Calculated properties

ordered Ga₀.₅Al₁.₅O₃ in R3, neutral gallium vacancy (V_Ga), 40 atoms/cell | DFT (r2SCAN) | mean outward shift of the defect site's first shell of neighbours: 0.130 Å | largest shift of a host atom: 0.267 Å
ordered AgBr₀.₂₅Cl₀.₇₅ in Pm-3m | DFT (PBEsol) | calculated band gap: 0.48 eV
TaWO₄(010) surface in Cmmm, t_film = 14.1 Å | DFT (r2SCAN) | surface energy: 1.45 J/m2
SrIn₂, (10-10)-oriented film, ca. 9 Å thick, outermost indium exchanged for magnesium | DFT (PBEsol) (remark: doubtful) | density of states within about 0.2 eV of the Fermi level: 0.730 states/eV per atom
ordered WS₁.₇₅Te₀.₂₅ in Cm, 2D sheet, 1L | HSE06@PBE (remark: doubtful) | ionization energy: 5.96 eV
ordered ZnSe₀.₄Te₀.₆ in R3m | DFT (PBEsol) (remark: without LO-TO splitting) | highest zone-center phonon frequency: 227 cm-1
Sn₂Ge₂SeTe₃(010) surface in Cm, t_film = 8.6 Å | DFT (PBE) | ionization energy: 4.61 eV
CaCdO₂ in P4/mmm, gallium replacing cadmium (Ga_Cd), doped at 1 in 8, biaxially strained by +3.6% in the (001) plane | DFT (PBE) | lattice constant a: 3.521 Å | lattice constant c: 4.641 Å | mean distance from the doped site to its 6 nearest neighbours: 2.138 Å | change in volume per atom: -0.566 %
Ca2SnO4 in Pbam | DFT (PBEsol) | volume: 12.9 Å³/atom; vs measured: volume = 13.02 Å³/atom (diffraction)
ordered AlP₀.₅Sb₀.₅(11-20) surface in P3m1, t_film = 6.1 Å | DFT (PBEsol) | electron affinity: 4.64 eV
RuNiGe₂(100) surface in P2₁, t_film = 9.5 Å | r²SCAN+rVV10 | surface energy: 1.84 J/m2
La₂ScAlO₆ in R-3 | DFT (PBEsol) | formation energy: -3.50 eV/atom
InSc₂N₃, (10-10)-oriented film, thickness ≈ 11 Å, indexed as {211} in the underlying cubic cell, Sb substituted for the outermost N | PBE+rVV10L | density of states within about 0.2 eV of the Fermi level: 0.296 states/eV per atom
Sn3SiGe in Pm | SCAN | volume: 29.4 Å³/atom
baddeleyite-type hafnium oxide | SevenNet-l3i5 (machine-learned potential) | volume: 11.7 Å³/atom; vs measured: volume = 11.53 Å³/atom (diffraction)
ordered Ge₀.₂Si₀.₈ in Imma, neutral silicon on the germanium site (Si_Ge), 30 atoms/cell | RPBE | calculated widest gap near the Fermi level: 0.541 eV | calculated gap between filled and empty levels: 0.541 eV; vs measured: Ge0.2Si0.8 (alloy, amorphous): optical gap = 1.62 eV (film, hydrogenated (a-Si1-xGex:H), glow discharge)
zincblende Si₀.₅Ge₀.₅(110) surface, hydrogen-terminated film, 7.8 Å thick | DFT (r2SCAN) | calculated band gap: 1.49 eV; vs measured: Si0.5Ge0.5 (alloy, amorphous): optical gap = 1.45 eV (film, hydrogenated a-Si,Ge:H, about 50 at.% Ge, glow discharge, Tauc plot)
spinel MgRh2O4 in Fd-3m, Cu substituting for Mg, 1 in 8 | DFT (r2SCAN) | largest spin moment on one atom: 0.288 μB
wurtzite mercury selenide(10-10) surface, t_film = 11.3 Å | DFT (PBEsol) | ionization energy: 5.27 eV; vs measured: HgSe (F-43m): ionisation energy = 5.8 eV (photoelectric threshold)
Al₄AsPSb₂ in Pm | DFT (PBE) (remark: doubtful: it includes the strain energy of another functional's geometry) | energy of mixing from Al2AsSb and Al2PSb in the R3m structure: 1.567 meV/atom
Li2NbBiO6 in R-3, (11-20) surface, 5.2 Å film | DFT (PBE) | ionization energy: 6.55 eV
Fe₃NiP₂(100) surface in Pmn2₁, t_film = 5.3 Å | DFT (PBEsol) | mean distance to the nearest neighbour: 2.208 Å | distance between the film's outermost nuclei: 3.891 Å | shortest distance between two atoms: 2.172 Å
In4Sb3As in P-43m, Hg substituting for In, 1 in 16 | DFT (r2SCAN) | substitution energy: 1.00 eV
PbZnSSe in P3m1, antimony replacing lead (Sb_Pb) (4-fold site), 1 in every 8 substituted | DFT-LDA (remark: doubtful: the moment doesn't fit the electron count, so bands are partly filled on this k-mesh) | calculated widest gap near the Fermi level: 0.223 eV | calculated gap between filled and empty levels: 0.000 eV
TiIrO₄ in Cmmm, nitrogen replacing oxygen (N_O) (next to 2 Ir and 1 Ti), 1 in every 16 substituted | DFT (r2SCAN) | lattice constant a: 6.434 Å | lattice constant b: 6.493 Å | lattice constant c: 3.058 Å | mean distance from the doped site to its 3 nearest neighbours: 1.959 Å | change in volume per atom: 0.446 %
In₅GaN₆ in Pmm2, sulfur replacing nitrogen (S_N) (site 2 of 4), 1 in every 12 substituted | DFT (PBE) | lattice constant a: 3.559 Å | lattice constant b: 10.78 Å | lattice constant c: 5.024 Å | mean distance from the doped site to its 4 nearest neighbours: 2.514 Å | change in volume per atom: 4.985 %
Pt₃CuAl₄ in R3 | DFT (PBE) (remark: doubtful: it includes the strain energy of another functional's geometry) | formation energy: -0.85 eV/atom
nickel diantimonide (NiSb₂) in Pnnm, (001) face, t_film = 11.7 Å | DFT (PBE) | mean distance to the nearest neighbour: 2.508 Å | distance between the film's outermost nuclei: 9.638 Å | shortest distance between two atoms: 2.456 Å
barium monosilicide (BaSi) in Cmcm | PET-OMat-S (machine-learned potential) | volume: 32.0 Å³/atom; vs measured: volume = 30.97 Å³/atom (diffraction)
boron antimonide (BSb), germanium replacing boron (Ge_B) in a sheet, 1 in every 16 substituted | DFT (PBE) | ionization energy: 4.65 eV
CoPdSi₂(001) surface in P2₁, t_film = 13.8 Å | DFT-LDA | work function: 4.99 eV
GeSb₂SeTe₃ in R3m | DFT-LDA | calculated smallest direct gap: 0.297 eV